Computed values

Task: estimate the r2SCAN+D3(BJ) result for an isolated sheet of SnSSe [No. 186] (number of layers: 2).
Answer: conduction-band effective mass 0.34 m0

Task: estimate the r2SCAN meta-GGA result for PtNi2Ag3O6 [C2/m].
Answer: cell parameter a 5.228 Å, unit-cell parameter b 9.040 Å, c-axis length 6.418 Å, mass density 8.324 g/cm³, mean NN distance 2.025 Å and β (conventional cell) 105.7 deg

Task: estimate the r2SCAN meta-GGA result for Ti2V5W5 [P3m1].
Answer: density of states N(E) averaged over approximately EF ± 0.4 eV 1.149 states/eV per atom

Q: What does r2SCAN meta-GGA give for USiO4 [I41/a]?
A: The net magnetic moment μ is 0.3 μB/atom.

Task: estimate the DFT (PBEsol) result for a neutral Zn vacancy in Rb2ZnP2Se6 [P-1] (44-atom cell).
Answer: calculated widest DOS gap near the Fermi level EF 1.554 eV and calculated HOMO-LUMO gap 1.554 eV

Task: estimate the rev-vdW-DF2 result for ordered HfMo0.5W0.5S2Te2 [No. 8].
Answer: formation energy from the elements -0.8 eV/atom

Task: estimate the HSE06 hybrid DFT result for orthorhombic bismuth metasilicate [No. 36].
Answer: calculated bandgap 4.1 eV

Task: estimate the r2SCAN meta-GGA result for NbTiZrN3(010) surface [No. 15] (film 4.7 angstroms in thickness).
Answer: calculated bandgap 0.0 eV

Q: What does DFT (PBEsol) give for NbZrSi(010) surface [No. 62] (film 7.2 angstroms in thickness)?
A: The surface energy γ is 2.6 J/m2.

Task: estimate the DFT (PBEsol) result for Al substituting for Cd (site 1 of 2) in Cd2HgSe3 [R3] (1 in 8).
Answer: calculated HOMO-LUMO gap 0.000 eV

Task: estimate the PET-MAD-S 1.6 (machine-learned potential) result for a lanthanum-for-tantalum substitution in GaTa2C MAX phase [No. 194] (1/16 substitution).
Answer: ΔE_sub 2.2 eV

Q: What does HSE06 hybrid DFT give for a neutral tellurium monovacancy in SnSTe [No. 5] (36-atom supercell)?
A: The avg. 1NN radial relaxation around the defect (+ outward, − inward) is -0.397 Å and the greatest distance moved by any host atom is 0.859 Å.

Q: What does HSE06 hybrid DFT give for a neutral silver-on-scandium antisite defect in Ag4HfSc [No. 123] (24-site supercell, all Δμ = 0 relative to the elemental phases) (remark: doubtful: it includes the strain energy of another functional's geometry)?
A: The E_f is 1.7 eV.

Task: estimate the HSE06 hybrid DFT result for the (100) surface of Al2BAs3 [I-4m2] (9.4 Å film).
Answer: calculated direct gap Eg,dir 1.328 eV

Q: What does r2SCAN+SOC give for AlRu4Ta2Ti(11-20) surface [No. 166] (film 10.9 angstroms in thickness)?
A: The work function is 4.7 eV.

Q: What does DFT (PBEsol) give for Ge10Si3C3 [No. 156]?
A: The density of states N(E) averaged over approximately EF ± 0.4 eV is 0.184 states/eV per atom.

Q: What does DFT (PBEsol) give for a neutral hafnium monovacancy (site 2 of 2) in Nb2Hf4C3N3 [No. 10] (24-atom supercell)?
A: The density of states N(E) averaged over approximately EF ± 0.4 eV is 0.255 states/eV per atom.

Task: estimate the r2SCAN+SOC result for Ag8Rh(001) surface [No. 139] (film 8.1 angstroms in thickness).
Answer: work function 4.4 eV

Task: estimate the PET-MAD-S 1.6 (machine-learned potential) result for a neutral carbon monovacancy in Ti2Hf3C2N3 [No. 166] (40-site supercell, all Δμ = 0 relative to the elemental phases).
Answer: E_f 1.7 eV

Q: What does r2SCAN meta-GGA give for a ruthenium-for-copper substitution in stannite copper cadmium germanium selenide (10% Ru doping)?
A: The total spin moment ms of the cell is 3 Bohr magnetons and the maximum spin magnetic moment on a single atom is 1.939 Bohr magnetons.

Q: What does HSE06 hybrid DFT give for InAlMgTe4 [No. 40]?
A: The cell volume per atom is 34 Å^3/atom.

Task: estimate the r2SCAN meta-GGA result for a tellurium-for-antimony substitution (site 2 of 3) in ordered Ga0.75Al0.25As0.25Sb0.75 [No. 1] (1/12 substitution) (remark: doubtful).
Answer: ΔE_sub 0.3 eV

Task: estimate the HSE06 hybrid DFT result for MnAsSe(001) surface [No. 14] (film 5.3 angstroms in thickness).
Answer: density of states N(E) averaged over approximately EF ± 0.2 eV 0.276 states/eV per atom, spin polarization near the Fermi level 18.31 % and maximum spin magnetic moment on a single atom 3.805 Bohr magnetons

Q: What does r2SCAN meta-GGA give for a film, in (110) orientation, of CoRuY2 (thickness t ≈ 7 Å)?
A: The density of states N(E) averaged over approximately EF ± 0.2 eV is 0.735 states/eV per atom, the spin polarization near the Fermi level is -34.02 % and the maximum spin magnetic moment on a single atom is 1.587 Bohr magnetons.

Task: estimate the r2SCAN meta-GGA result for Zn2CdS2Se(10-10) surface [No. 186] (film 10.3 angstroms in thickness).
Answer: conduction band minimum below the vacuum level 3.9 eV

Q: What does r2SCAN meta-GGA give for ordered ZnSn0.5Ge0.5N2 [No. 31]?
A: The strong-absorption onset (α = 10 μm⁻¹) is 3.192 eV, the reflectance (589 nm) is 19.22 %, the refractive index at a wavelength of 589 nm is 2.531, the imaginary part of the refractive index at 589 nm is 0.254, the refractive index at a wavelength of 193 nm is 2.408 and the imaginary part of the refractive index at 193 nm is 1.201.

Task: estimate the N12-SX result for an isolated sheet of hafnium pentatelluride [No. 8] (number of layers: 2).
Answer: calculated bandgap 0.7 eV
Measurements on bulk HfTe5 (Cmcm) find a band gap of 0.03 eV (single crystal, Arrhenius fit of resistivity).

Q: What does r2SCAN meta-GGA give for an oxygen-for-sulfur substitution (site 4 of 4) in Sc5S7 [No. 12] (1/21 substitution)?
A: The ΔE_sub is -1.3 eV.

Task: estimate the vdW-DF2 result for AlPtY(010) surface [No. 62] (film 8.7 angstroms in thickness) (remark: doubtful: it includes the strain energy of another functional's geometry).
Answer: surface energy γ 1.2 J/m2

Q: What does DFT (PBEsol) give for Zn2MgN2(11-20) surface [No. 164] (film 9.9 angstroms in thickness)?
A: The calculated direct gap Eg,dir is 0.445 eV.

Q: What does r2SCAN+SOC give for Nb4B2SnAs(11-20) surface [No. 187] (film 5.0 angstroms in thickness)?
A: The density of states N(E) averaged over approximately EF ± 0.2 eV is 0.486 states/eV per atom.

Q: What does r2SCAN meta-GGA give for a gallium-for-silicon substitution (next to 4 Mn and 1 Si) in FeMnSi4 [No. 123] (1/36 substitution)?
A: The ΔE_sub is 0.1 eV.